With r²SCAN+rVV10, we obtain for γ-germanium(II) telluride [#62] a lattice constant a of 12.01 Å, a lattice constant b of 4.186 Å, a lattice constant c of 4.278 Å, a density of 6.185 g/cm³, a mean distance to the nearest neighbour of 2.843 Å and a shortest distance from Te to its first shell of neighbours of 2.843 Å. Experiment gives GeTe (R3m) a density of 6.2 g/cm³.
Calculations on SnPb4Se5 (tin lead selenide) [#119] with PBEsol yield a theoretical band gap of 0.00 eV.
Calculations on trigonal K3NaSe2O8 (+3% [1-100] uniaxial strain) with SCAN yield a mean electron mass of 0.56 m_e.
With rev-vdW-DF2, we obtain for Pb2MnN2 [I4/mmm] a net moment of 0.60 μB/atom.
Calculations on 8H-ZnS [P63mc] (+1.5% uniaxial strain along [0001], other dimensions held) with PBE yield an energy relative to the unstrained cell of 1.483 meV/atom and a uniaxial stress, positive in tension of 1.950 GPa.
With PW91, we obtain for TiNb intermetallic [#166] (remark: doubtful: it includes the strain energy of another functional's geometry) an energy relative to the Cmmm order of 10.56 meV/atom.
Calculations on ordered ZnTe0.75S0.25 [#8] with PET-OMat-S+D3(BJ) (machine-learned potential) (remark: without LO-TO splitting) yield a top optical phonon of 272 cm-1.
Calculations on tetragonal barium metatitanate (8 GPa) with PBE yield a volume of 12.6 Å³/atom. In the lab, BaTiO3 (P4mm) at ambient pressure shows a volume of 12.86 Å³/atom (diffraction).
With PBE, we obtain for NaBiHf2O6 (sodium bismuth hafnium oxide) [#99] an energy of formation of -2.65 eV/atom.
With SevenNet-0 (machine-learned potential), we obtain for Cd2Zn2Se3Te [#8] (biaxial ε_∥ = -4.5%, (001) plane) a volume of 26.9 Å³/atom.
With PBEsol, we obtain for SnMg3Hf4O12 (tin magnesium hafnium oxide) [#204] a volume of 11.8 Å³/atom.
Calculations on Ti2WAl9 intermetallic [#123] with PET-OMat-S (machine-learned potential) yield a lowest optical phonon at the zone centre (negative if imaginary) of 88.18 cm⁻¹.
With GFN1-xTB (tight binding), we obtain for SiGe [Pmma] (-1% biaxial strain in the (100) plane) a volume of 22.8 Å³/atom.
Calculations on ZrSSe [#156] with PBE+D3(BJ) yield a theoretical smallest direct gap of 1.204 eV.
Calculations on LuScB2S6 [#148] with PBEsol yield a volume of 19.6 Å³/atom.
With PBE, we obtain for Si3CO8 [#12] (8 GPa) a theoretical smallest direct gap of 3.142 eV.
Calculations on CoNi3Si4 (cobalt nickel silicide) [#6] (lattice fixed to that of CoNi3Ge4) with r2SCAN yield a density of states within about 0.2 eV of the Fermi level of 0.299 states/eV per atom.
With MACE-MPA-0 (machine-learned potential), we obtain for MgCu7O8 [Pm] a bulk modulus of 117 GPa.
Calculations on A15 vanadium-gallium [#223] with PBE yield a volume of 13.7 Å³/atom.
With SevenNet-l3i5 (machine-learned potential), we obtain for FePt3Si4 [R3] a volume of 13.9 Å³/atom.
With PET-OMat-S (machine-learned potential), we obtain for ZnO [P42/mnm] (-2.25% uniaxial strain along [100], other dimensions held) a lowest optical phonon at the zone centre (negative if imaginary) of 45.76 cm⁻¹.
With PBE, we obtain for a two-dimensional crystal of LaOBiS2 (strained +3% along both in-plane axes) an electron affinity of 4.45 eV.
Calculations on LiTiO2 (lithium titanium oxide) [#160] with PBE yield a density of states within about 0.2 eV of the Fermi level of 0.403 states/eV per atom and a mean Fermi velocity of 3.770 10⁵ m/s.
Calculations on ZrW5N6 [P-31m] with WC yield a density of states within about 0.4 eV of the Fermi level of 0.433 states/eV per atom.